[SCAN] K4PtPdF12 (No. 166) (remark: doubtful: it includes the strain energy of another functional's geometry): E_f = -2.37 eV per atom
[PBE+D3(BJ)] NbSnReWS8 (No. 25): E_f = -0.61 eV per atom
[MACE-MPA-0 (machine-learned potential)] Sb2GaP2As (No. 156): E_f = 0.04 eV per atom
[SevenNet-l3i5 (machine-learned potential)] PtNi3Ti2Si2 (No. 6): E_f = -0.72 eV per atom
[DFT (PBEsol)] Sc2InGaO6 (No. 164): E_f = -2.56 eV per atom
[revTPSS] ScBiFe2O6 (R3) (remark: doubtful: it includes the strain energy of another functional's geometry): E_f = -1.79 eV per atom
[DFT (PBEsol)] HfZr3N4 (Pm-3m): E_f = -1.92 eV per atom
[SevenNet-l3i5 (machine-learned potential)] MnFePtCo (No. 47): E_f = -0.16 eV per atom
[PET-OMat-S (machine-learned potential)] Co4GeSi3 (No. 4): E_f = -0.43 eV per atom
[DFT-LDA] Hf4Ti3N7 (No. 12) (remark: doubtful: it includes the strain energy of another functional's geometry): E_f = -2.15 eV per atom
[DFT (PBE)] TiNiAl2 (No. 139): E_f = -0.32 eV per atom
[MACE-MPA-0 (machine-learned potential)] Cd3Hg3S5Se (No. 156): E_f = -0.40 eV per atom
[DFT (PBE)] Mn6AgGe4 (No. 166): E_f = 0.01 eV per atom
[DFT (PBE)] Ba2ZrTiO6 (P4mm): E_f = -3.18 eV per atom
[MACE-MPA-0 (machine-learned potential)] ZrTiO4 (zirconium titanate) (No. 119): E_f = -3.33 eV per atom [measured: ZrTiO4 (Pbcn): formation enthalpy -2024.1 kJ/mol, or -3.4964 eV/atom (298 K)]
[r2SCAN meta-GGA] Cu2PbSnTe4 (No. 82) (remark: doubtful: it includes the strain energy of another functional's geometry): E_f = -0.14 eV per atom
[DFT (PBEsol)] HfTiC2 (No. 166): E_f = -0.90 eV per atom
[PET-OMat-S (machine-learned potential)] Hg5S2Se2Te (No. 119): E_f = -0.15 eV per atom
[PET-OMat-S (machine-learned potential)] FeBN2 (No. 187) (remark: doubtful: it includes the strain energy of another functional's geometry): E_f = 0.03 eV per atom
[SevenNet-0 (machine-learned potential)] W3PtSi5 (Imm2): E_f = -0.43 eV per atom
[revTPSS] GaBSb2 (No. 160) (remark: doubtful: it includes the strain energy of another functional's geometry): E_f = 0.32 eV per atom
[MACE-MPA-0 (machine-learned potential)] NbTiS3Se (No. 156) (remark: doubtful: it includes the strain energy of another functional's geometry): E_f = -1.01 eV per atom
[DFT-LDA] B3NAs2 (No. 156) (remark: doubtful: it includes the strain energy of another functional's geometry): E_f = 0.11 eV per atom
[DFT-LDA] NbTiN2 (No. 123): E_f = -1.80 eV per atom
[PET-OMat-S (machine-learned potential)] InAl3P2As2 (No. 42): E_f = -0.46 eV per atom
[PW91] ZnSiN2 (zinc silicon nitride) (No. 187): E_f = 0.27 eV per atom
[DFT (PBE)] PbGe2Se3 (P-3m1): E_f = -0.31 eV per atom
[MS2] orthorhombic potassium metaniobate: E_f = -2.55 eV per atom [measured: formation enthalpy -1336 kJ/mol, or -2.769 eV/atom (orthorhombic perovskite, powder, 298 K, oxide melt solution calorimetry with thermochemical cycle)]
[DFT-LDA] Sn2Ti2SSe7 (No. 156) (remark: doubtful: it includes the strain energy of another functional's geometry): E_f = -0.72 eV per atom
[r2SCAN meta-GGA] Hg4S2TeSe (No. 115) (remark: doubtful: it includes the strain energy of another functional's geometry): E_f = -0.18 eV per atom
[DFT (PBE)] HfWVC3 (No. 164), P-3m1 order with 0% unlike pairs: E_f = -0.40 eV per atom
[MS2] SnCoO2 (No. 47) (remark: doubtful: it includes the strain energy of another functional's geometry): E_f = -0.85 eV per atom